[GFN1-xTB (tight binding)] SnGeBi4Te8 in C2/m, -2.25% biaxial strain parallel to (001) (remark: doubtful: it relaxed to a cell whose proportions differ from the given one's by over 8%): volume = 27.3 Å³ per atom
[TPSS] BaSrZr2O6 in P4/mmm: volume = 14.7 Å³ per atom
[DFT-PBE] CdHgS2 in R3m: volume = 26.6 Å³ per atom
[GFN1-xTB (tight binding)] Al4PAs3 in R3m, +1.5% biaxial strain parallel to (0001): volume = 22.0 Å³ per atom
[rVV10] GeSc2Te4 in R-3m: volume = 30.1 Å³ per atom
[PET-OMAD-S (machine-learned potential)] GeSi2O6 in C2, +0.8% biaxial strain parallel to (100): volume = 13.3 Å³ per atom
[PET-OMat-S (machine-learned potential)] Pb4SnSe5 in I4/mmm, +1.5% biaxial strain in the (001) plane: volume = 30.4 Å³ per atom
[DFT-PBE] B20 NiSi in P213: volume = 11.5 Å³ per atom; vs expt.: NiSi (Pnma): volume 12.09 Å³/atom (diffraction)
[PET-OMat-S (machine-learned potential)] AlTaO4 in Cmc2_1: volume = 12.2 Å³ per atom; vs expt.: AlTaO4 (C2/m): volume 11.73 Å³/atom (diffraction)
[DFT-PBEsol] InGaAlN3 in P3m1: volume = 12.4 Å³ per atom
[rigid-ion Morse (force field)] LiNbO3-type ZnSnO3: volume = 11.0 Å³ per atom
[DFT-PBEsol] Ba2ZrTiO6 in P4/mmm: volume = 13.6 Å³ per atom
[DFT-PBEsol] CdHgSe2 in R3m, -2% biaxial strain parallel to (0001): volume = 27.9 Å³ per atom
[rev-vdW-DF2] Fe2Pt3 in R-3m, no spin: volume = 13.5 Å³ per atom
[DFT-PBE] BaLaNi2O6 in P4/mmm: volume = 11.7 Å³ per atom
[DFT-PBEsol] TiHf2NbC4 in C2/m, -0.8% biaxial strain parallel to (100): volume = 11.2 Å³ per atom
[GFN1-xTB (tight binding)] W2SSe3 in P3m1: volume = 18.3 Å³ per atom
[DFT-PBEsol] Ga5AlN6 in P3m1: volume = 11.2 Å³ per atom
[DFT-PBE] Sr2RuPbO6 in I4/m: volume = 14.5 Å³ per atom
[DFT-PBEsol] Li2CoCl4 in Cmmm, uniaxial [010] strain of +1%: volume = 18.0 Å³ per atom
[MACE-MPA-0 (machine-learned potential)] Pb2HfTiO6 in Pmm2: volume = 14.0 Å³ per atom
[PET-OMAD-S (machine-learned potential)] α-Ge3N4, -0.8% biaxial strain parallel to (0001): volume = 12.3 Å³ per atom
[DFT-PBE] HfNbN2 in P-6m2: volume = 11.2 Å³ per atom
[PET-OMat-S+D3(BJ) (machine-learned potential)] WMoS4 in R3m: volume = 17.5 Å³ per atom
[rSCAN] V2NbN3 in P-6, +0.75% biaxial strain parallel to (0001): volume = 10.2 Å³ per atom
[PET-OMAD-S (machine-learned potential)] CdAs2O6 in P-31m, +3% biaxial strain in the (0001) plane: volume = 11.7 Å³ per atom; vs expt.: unstrained CdAs2O6 (P-31m): volume 10.91 Å³/atom (293 K, diffraction)
[SevenNet-0 (machine-learned potential)] Ge4N4OS in Cm, uniaxial [010] strain of +1%: volume = 15.1 Å³ per atom
[PET-OMat-S (machine-learned potential)] CsGeI3 in P4/mbm: volume = 43.4 Å³ per atom; vs expt.: CsGeI3 (R3m): volume 42.79 Å³/atom (293 K, diffraction)
[PET-OMat-S+D3(BJ) (machine-learned potential)] Se in P3_121, uniaxial [0001] strain of +2%: volume = 25.3 Å³ per atom; vs expt.: unstrained Se (P3121): volume 26.10 Å³/atom (diffraction)
[DFT (LDA)] 1T-CrTe2 in P-3m1: volume = 23.4 Å³ per atom
[DFT-PBEsol] Sr2InNbO6 in P4/mmm: volume = 13.6 Å³ per atom; vs expt.: Sr2InNbO6 (P21/c): volume 13.36 Å³/atom (diffraction)
[rSCAN] Ir2Si in P6_3/mmc, P = 20 GPa: volume = 12.9 Å³ per atom